DFT (PBEsol) predicts that PuTl3 (space group Pm-3m) (+1.5% biaxial strain in the (111) plane) has a cell volume per atom of 26.2 Å^3/atom.
WC predicts that hexagonal close-packed Ru (-1.5% axial strain in the [11-20] direction) has a cell volume per atom of 13.4 Å^3/atom. Measurements on unstrained Ru (P63/mmc) find a volume of 13.57 Å³/atom (diffraction).
rVV10 predicts that C14H16N2Se6 (space group P-1) (pressurized to 4 GPa) has a cell volume per atom of 10.2 Å^3/atom.
DFT (PBEsol) predicts that PuF3 (space group P63/mmc) has a cell volume per atom of 12.8 Å^3/atom.